| formula | space group | method | remark | result | experiment |
|---|---|---|---|---|---|
| Sn3N4 | #159 | PET-OMat-S (machine-learned potential) | - | elastic stiffness constant C44 45.71 GPa | - |
| wurtzite InAs | - | PBE | doubtful | elastic stiffness constant C44 19.90 GPa; νH 0.294; empirically estimated Vickers hardness 3.493 GPa; longitudinal wave speed cL in a polycrystal 3.858 km/s; polycrystalline transverse sound velocity 2.085 km/s; Debye temperature from elastic constants 223.9 K | InAs (F-43m): Poisson's ratio = 0.3, Knoop hardness = 380 kgf/mm², or 3.73 GPa (25 g load, orientation-dependent), longitudinal speed of sound = 4.2 km/s, transverse speed of sound = 2.35 km/s; InAs (zinc blende, F-43m): Debye temperature = 247 K |
| NbAlCa2O6 | #123 | MACE-MPA-0 (machine-learned potential) | - | elastic stiffness constant C44 72.07 GPa | - |
| ZnCdSi2O6 | #146 | MACE-MPA-0 (machine-learned potential) | - | elastic stiffness constant C44 26.70 GPa; νH 0.278; longitudinal wave speed cL in a polycrystal 5.905 km/s; polycrystalline transverse sound velocity 3.276 km/s; Debye temperature from elastic constants 492.7 K | - |
| fcc Ir | Fm-3m | LDA | - | elastic stiffness constant C44 293.6 GPa; νH 0.243; longitudinal wave speed cL in a polycrystal 5.673 km/s; polycrystalline transverse sound velocity 3.304 km/s; Debye temperature from elastic constants 454.6 K | C44 = 256 GPa (single crystal, 300 K), Poisson's ratio = 0.26 (fcc, 293 K), longitudinal speed of sound = 5.38 km/s (298 K), transverse speed of sound = 3.14 km/s (cubic, 0 K), Debye temperature = 425 K (A1) |
| Si2SnGe | #115 | MACE-MPA-0 (machine-learned potential) | - | elastic stiffness constant C44 36.50 GPa; νH 0.313; empirically estimated Vickers hardness 4.523 GPa; longitudinal wave speed cL in a polycrystal 5.128 km/s; polycrystalline transverse sound velocity 2.675 km/s; Debye temperature from elastic constants 306.6 K | - |
| CuPt2Co5 | #156 | EAM (force field) | - | elastic stiffness constant C44 51.82 GPa; νH 0.374; longitudinal wave speed cL in a polycrystal 4.455 km/s; polycrystalline transverse sound velocity 1.999 km/s; Debye temperature from elastic constants 293.0 K | - |
| Bi2Mg2Ca | #164 | MACE-MPA-0+D3(BJ) (machine-learned potential) | - | elastic stiffness constant C44 26.36 GPa; νH 0.260; longitudinal wave speed cL in a polycrystal 3.496 km/s; polycrystalline transverse sound velocity 1.991 km/s; Debye temperature from elastic constants 213.9 K | - |
| Hf3Sn3P5N3 | #174 | MACE-MPA-0 (machine-learned potential) | - | elastic stiffness constant C44 18.25 GPa | - |
| Al4Hf8CN3 | #164 | SevenNet-l3i5 (machine-learned potential) | - | elastic stiffness constant C44 70.42 GPa; νH 0.311; longitudinal wave speed cL in a polycrystal 4.742 km/s; polycrystalline transverse sound velocity 2.484 km/s; Debye temperature from elastic constants 326.3 K | - |
| Al2Re | P-3m1 | RPBE | - | elastic stiffness constant C44 34.69 GPa | - |
| CdPtLi2 | #216 | PBEsol | - | elastic stiffness constant C44 40.73 GPa; νH 0.403 | - |